Computed values

[rVV10] B11 ZrAg: mean atomic volume = 21 A^3/atom; vs experimental value: volume 19.85 Å³/atom (diffraction)